We ran LDA on ZrSiGe2 (P3m1) (remark: doubtful: it includes the strain energy of another functional's geometry) and found that its formation enthalpy is -0.10 eV atom⁻¹.
We ran GGA-PBEsol on InGa2PSb2 (P3m1) and found that its crystal density is 5.311 g/cm3, its average nearest-neighbor distance is 2.543 Å, its lattice parameter a is 4.256 Å, its unit cell dimension c is 10.54 Å and its mean distance d_avg of the 4 nearest atoms from the Sb site is 2.691 Å.
We ran SevenNet-l3i5 (machine-learned potential) on CoNiCu2 (P4mm) and found that its V/N is 11.3 A^3/atom.
When gamma-TeO2 (P212121) (+1.5% biaxial strain in the (001) plane) is calculated with GGA-PBE, the strain energy per atom is 0.452 meV per atom and the average in-plane stress (σxx + σyy)/2 (tensile > 0) is 0.519 GPa.
We ran LDA on 1T-HfS2 (P-3m1) (-3% biaxial strain in the (0001) plane) and found that its conduction-band effective mass is 0.36 mₑ.
When Li2Ga (P-62m) is calculated with r²SCAN (remark: doubtful), the average nearest-neighbor distance is 2.668 Å, the lattice parameter a is 7.826 Å and the d_avg (Li site to first-shell neighbours) is 2.845 Å.
We ran rev-vdW-DF2 on Cu2Cr2PAs (P4mm) (+5.4% shear, axes [110] and [001]) and found that its calculated VBM–CBM gap is 0.00 eV.
When In6N5P (P3m1) is calculated with GFN1-xTB (tight binding) (remark: without LO-TO splitting), the highest-frequency Γ mode without LO–TO splitting is 438 cm⁻¹.
We ran PBE+D3 on LaBiAl2O6 (P4/nbm) (remark: doubtful: it includes the strain energy of another functional's geometry) and found that its formation enthalpy is -2.73 eV atom⁻¹.
As measured, ScNbO4 (P2/c) has an optical gap of 4.8 eV (from a fit with excitons, not a Tauc plot, at room temperature, by diffuse reflectance, on a powder). When ScNbO4 (Cmmm) (+6.75% shear strain between [001] and [100]) is calculated with GGA-PBEsol, the calculated VBM–CBM gap is 1.89 eV.
When Sr2PH (P4/mmm) is calculated with PET-MAD-S 1.6 (machine-learned potential) (remark: without LO-TO splitting), the highest-frequency Γ mode without LO–TO splitting is 875 cm⁻¹.
We ran MACE-MPA-0 (machine-learned potential) on TiMoN2 (R-3m) and found that its lowest q = 0 optical phonon frequency ν_opt (minus sign if imaginary) is -118.6 cm⁻¹.
When In3NPAs (P3m1) is calculated with GGA-PBE, the electronic density of states near the Fermi level (within about 0.2 eV) is 0.117 states/eV per atom.
When LiBiCl6 (R-3) (uniaxial [0001] strain of +1%) is calculated with GGA-PBEsol, the calculated VBM–CBM gap is 0.79 eV.
When Pb2ZrSnO6 (Pmm2) (at the lattice parameters of Pb2TiSnO6) is calculated with GGA-PBEsol, the calculated lowest direct band-gap energy E_dir is 2.666 eV.
We ran GFN1-xTB (tight binding) on TiMoS2Se2 (P3m1) (remark: doubtful: it relaxed to a cell whose proportions differ from the given one's by over 8%) and found that its calculated VBM–CBM gap is 0.00 eV.
We ran GGA-PBEsol on Sn2Re2SeTe7 (P3m1) (remark: doubtful) and found that its maximum atom-resolved spin moment is 0.001 μ_B.
When Bi3SbTe6 (R3m) (ε_biax = -2.4% in the (0001) plane, all other strains zero) is calculated with PBE+D3(BJ), the average nearest-neighbor distance is 3.052 Å, the d_min(Te–first shell) is 2.986 Å and the longest center-to-vertex distance in the Te coordination polyhedron is 3.200 Å.
When zinc telluride (Cmcm) (at the lattice parameters of MnTe) is calculated with GGA-PBEsol, the average nearest-neighbor distance is 2.751 Å and the mean distance d_avg of the 8 nearest atoms from the Zn site is 2.822 Å.
When KLiSnN2 (P-4m2) (-1% biaxial strain parallel to (100)) is calculated with GGA-PBEsol, the V/N is 16.7 A^3/atom.
When PbLa2TiO6 (R32) (at 6 GPa) is calculated with r²SCAN, the V/N is 16.1 A^3/atom.
We ran GGA-PBEsol on NbFeSb (F-43m) and found that its GH is 88.51 GPa, its Hill-averaged Young's modulus is 228.8 GPa, its stiffness matrix element C11 is 341.1 GPa, its stiffness matrix element C12 is 105.5 GPa and its stiffness matrix element C44 is 73.01 GPa.
When Sr3Zr2NbO9 (P-3m1) (uniaxial [11-20] strain of +2.25%) is calculated with GGA-PBE, the lattice parameter a is 5.850 Å, the unit cell dimension c is 7.105 Å, the crystal density is 5.302 g/cm3, the average nearest-neighbor distance is 2.192 Å, the longest center-to-vertex distance in the Sr coordination polyhedron is 3.078 Å and the average strain perpendicular to the loading direction is -0.746 %.
When Si3N4 (P31c) is measured, the volume is 10.49 Å³/atom (diffraction). When α-Si3N4 (P31c) is calculated with GGA-PBEsol, the V/N is 10.5 A^3/atom.